Formula  Space group  System  expt.  Functional  Result
Co2FeAl  Fm-3m  -3.6% uniaxial strain along [001], other dimensions held  CoFe0.5Al0.5 (Pm-3m): ordered moment = 2.68 μB (film, 10 nm, for Fe, 300 K, XMCD sum rules)  PBEsol  near-Fermi-level density of states (DOS, window half-width ≈ 0.2 eV) 0.307 states/eV per atom; average vF 5.551 10⁵ m/s; spin polarisation near the Fermi level 38.08 %; maximum spin magnetic moment on a single atom 2.687 μ_B; total energy per atom referenced to zero strain 14.37 meV per atom; σ_uniaxial (tensile > 0) -12.07 GPa
NbZr₅C₆ (niobium zirconium carbide)  P-3m1, trigonal  -  -  r2SCAN+SOC  formation enthalpy -1.01 eV/atom
LiRh2In  Fm-3m  -  -  HSE06  lowest Γ-point phonon frequency excluding acoustic modes (imaginary reported as negative) 163.9 cm-1
LuZrPSe  R3m, rhombohedral  constrained to the ScZrPSe lattice  -  LAK  near-Fermi-level density of states (DOS, window half-width ≈ 0.2 eV) 0.265 states/eV per atom; average vF 3.420 10⁵ m/s